AuCa in Cmcm
functional: DFT-r2SCAN
remark: without LO-TO splitting
highest zone-center phonon frequency: 197 cm⁻¹

Cd2Sn2SSe3 in P3m1
functional: rMS-RPBEl
volume: 32.5 Å³ per atom

Br2Cl4InTl in P1
functional: DFT-r2SCAN
remark: doubtful: it includes the strain energy of another functional's geometry
energy of mixing from TlCl2Br and InCl2Br in the Cm structure: 0.014 meV/atom

FLi3O4Se in P-43m
functional: TASK
remark: doubtful
hole mass (harmonic mean over directions): 4.159 m_e

Cl2O2W in Pmc21, -1% (100) biaxial strain
functional: mTASK
computed band gap: 2.90 eV
experiment: unstrained Cl2O2W (Cc): band gap = 2.8 eV (UV-vis diffuse reflectance)

Cd3S3TeZn in Pm, +1% (010) biaxial strain
functional: PBEsol+SOC
computed band gap: 0.44 eV

AlS4TlZn in I-4
functional: DFT-r2SCAN
remark: doubtful
hole mass (harmonic mean over directions): 0.481 m_e

ZrTiMoCu in F-43m
functional: EAM (force field)
bulk modulus: 131 GPa

RuV2 in P-3m1
functional: r2SCAN-L
volume: 13.4 Å³ per atom

C6Sr in R-3m
functional: DFT-HSE06
volume: 11.3 Å³ per atom

C5MoSi4 in P3m1
functional: DFT-PBEsol
lowest optical phonon at the zone centre (negative if imaginary): 79.89 cm⁻¹

LaTaN2O in Pmc21
functional: DFT-PBEsol
shear modulus (Hill average): 100.5 GPa
Young's modulus (Hill average): 255.4 GPa
Poisson's ratio (Hill average): 0.270
longitudinal speed of sound in a polycrystal: 5.881 km/s
transverse speed of sound in a polycrystal: 3.299 km/s

cubic BAs in F-43m
functional: GFN1-xTB (tight binding)
volume: 13.1 Å³ per atom
experiment: volume = 13.63 Å³/atom (diffraction)

B4PtTi3 in Pmmm
functional: DFT-HSE06
computed band gap: 0.00 eV

LaNiO4 in P-1, +1% uniaxial strain along [001]
functional: PET-OMat-S (machine-learned potential)
energy relative to the unstrained cell: 0.373 meV/atom
uniaxial stress, positive in tension: 0.855 GPa

CuSe2Zr in P-3m1
functional: DFT-HSE06
volume: 19.2 Å³ per atom

CaRhSi in P4/nmm
functional: SCAN
formation energy: -0.92 eV per atom

BaNbNiAs2 in I-4m2
functional: DFT-PBEsol
resistivity times mean free path, ρλ (in the basal plane): 18.78 10⁻¹⁶ Ω m²
resistivity times mean free path, ρλ (along c): 26.28 10⁻¹⁶ Ω m²
Poisson's ratio (Hill average): 0.310
longitudinal speed of sound in a polycrystal: 4.160 km/s
transverse speed of sound in a polycrystal: 2.184 km/s
elastic Debye temperature: 262.1 K

Nb6TiV in P4/mmm
functional: HISS+SOC
computed band gap: 0.00 eV

GeMg4O3S2 in Cm
functional: DFT-PBEsol
computed band gap: 1.96 eV

HfInZr in P4/nmm, -3.6% (110) biaxial strain
functional: BEEF-vdW
computed band gap: 0.00 eV

Cd2HgS2Te in P3m1
functional: DFT-r2SCAN
remark: without LO-TO splitting
highest zone-center phonon frequency: 285 cm⁻¹

Nb4CN in Cmmm
functional: PET-OMAD-S (machine-learned potential)
remark: without LO-TO splitting
highest zone-center phonon frequency: 763 cm⁻¹

Mn4TaZr in F-43m
functional: DFT-r2SCAN
remark: doubtful; without LO-TO splitting
highest zone-center phonon frequency: 348 cm⁻¹